First-principles data

crystal  space group  case  theory  remark  result  experiment
CaSO4  #216  (110) surface, 6.0 Å thick  PBE+D4  -  ionization potential 7.44 eV  -
ordered CoGe0.5Si0.5  #4  (100) surface, 4.5 Å thick  PW91  -  work function 4.40 eV  -
Ba2LaTaO6  C2/m  -  HSE06@PBE  -  calculated band gap 5.31 eV  -
Al3P2As  #1  selenium-for-arsenic substitution (site 1 of 2), 1-in-4 replacement  r2SCANh  doubtful  net spin moment of the cell 0.000 μB; largest spin moment on one atom 0.000 μB  -
ordered In0.5Ga0.5Se  #160  antimony-for-selenium substitution (next to 3 In), 1-in-14 replacement  PBEsol+D3  -  calculated gap between filled and empty levels 0.000 eV  -
In3GaC6N12  #146  -  HSE06@PBE  -  calculated band gap 3.22 eV  -
rock-salt TlCl  Fm-3m  neutral Cl vacancy, 32-atom cell, Tl-rich  optB88-vdW  doubtful: it includes the strain energy of another functional's geometry  defect formation energy 1.16 eV  -
CdZn2S3  #119  arsenic-for-sulfur substitution (next to 2 Cd and 2 Zn), 1-in-15 replacement  r2SCAN  -  calculated widest gap near the Fermi level 1.243 eV; calculated gap between filled and empty levels 0.533 eV  -
Sb2SeTe2  R3m  sheet, 1 layer  HSE06  -  calculated band gap 1.14 eV  bulk Sb2SeTe2 (alloy, R-3m): band gap = 0.24 eV (300 K, infrared transmission)
Li2CdMn3O8  #166  magnesium-for-lithium substitution, 1-in-4 replacement  r2SCAN  -  net spin moment of the cell 19 μB; largest spin moment on one atom 2.729 μB  -
GeSnSiN4  Pm  -  PBE  doubtful: it includes the strain energy of another functional's geometry  energy of mixing from GeSi2N4 and GeSn2N4 in the Pm structure 36.72 meV/atom  -
filled skutterudite LaFe4P12  -  manganese-for-iron substitution, 25% Mn substitution  PBE  -  lattice constant a 7.874 Å; mean distance from the doped site to its 6 nearest neighbours 2.323 Å; change in volume per atom 1.848 %  -